DFT results

Calculations on TbNi3Ga2 in P6/mmm, no. 191 with DFT (PBE) yield a formation energy of -0.55 eV atom⁻¹. Calculations on 3C-SiC with DFT (r2SCAN) (remark: doubtful: it includes the strain energy of another functional's geometry) yield a total energy with respect to the R3m structure of -0.18 meV/atom. With DFT-LDA, we obtain for MnNiS2 in P4/mmm a cell volume per atom of 13.1 Å³ per atom. With DFT (PBEsol), we obtain for Al3NP2 in C222, no. 21 (+2% strain applied along the [100] axis) a cell volume per atom of 16.6 Å³ per atom. Calculations on monoclinic Ag3VO4 (biaxial ε_∥ = -1.5%, (001) plane) with DFT (PBEsol) yield a cell volume per atom of 13.8 Å³ per atom. Experimentally, unstrained Ag3VO4 (C2/c) has a volume of 14.58 Å³/atom (100 K, diffraction). Calculations on TaNbP2 in Imm2 with MACE-MPA-0 (machine-learned potential) (remark: without LO-TO splitting) yield a highest-frequency Γ mode without LO–TO splitting of 309 cm-1. Calculations on LaZn in Pm-3m, no. 221 with DFT-LDA (remark: without LO-TO splitting) yield a highest-frequency Γ mode without LO–TO splitting of 125 cm-1. With PBE+SOC, we obtain for Hf in P6/mmm a DOS within ~0.2 eV of E_F of 0.850 states/eV per atom. With PET-OMat-S (machine-learned potential), we obtain for BaSrBi in Imm2 (-1.2% biaxial strain in the (100) plane) a cell volume per atom of 42.9 Å³ per atom. With B3LYP, we obtain for BaSrHfZrO6 in Pmmm (+1% uniaxial strain along [001], other dimensions held) a theoretical minimum direct band gap of 5.377 eV. With PET-MAD-S 1.6 (machine-learned potential), we obtain for SnSiGe2 in R3m, no. 160 (uniaxial [0001] strain of +2.4%, laterally clamped) an energy difference ΔE with respect to the unstrained lattice of 5.443 meV/atom and a σ_uniaxial (tensile > 0) of 2.839 GPa. Calculations on zinc-blende CdSe in F-43m with DFT (PBE) yield an isotropic shear modulus μ (Hill approximation) of 15.15 GPa, a VRH-averaged elastic modulus E of 40.84 GPa, a C11 of 56.62 GPa, a C12 of 39.05 GPa and a C44 of 21.81 GPa. As measured, CdSe (F-43m) has a Young's modulus of 53 GPa (film, on GaSb (211)B substrate, nanoindentation). As measured, CdSe (P63mc) has a shear modulus of 15 GPa (polycrystal, 298 K).